DFT results

Within TM, neutral $\mathrm{V_{Li}}$ in a sheet of LiH$_2$N (48-atom cell, μ$_i$ = μ$_i$(pure element)) (remark: doubtful: it includes the strain energy of another functional's geometry) is found to have an E$_{form}$ of 3.00 eV.
Within PBEsol, a slab model of the (010) surface of CuP$_4$ (t ≈ 7 Å, outermost P atoms replaced with As) is found to have a work function Φ of 4.72 eV.
The (11-20) surface of InGaZnO4 (R3m) (6.6 Å film) was studied in HSE06+D3(BJ), where its theoretical minimum direct band gap equals 3.256 eV. In experiments on bulk InGaZnO4 (R-3m), the band gap is 3.5 eV (single crystal).
Within rVV10, Mn5Ge3 (Im-3m) is found to have a theoretical electronic band gap of 0.00 eV. When Mn5Ge3 (P63/mcm) is measured, the band gap is 0 eV (metallic, no gap).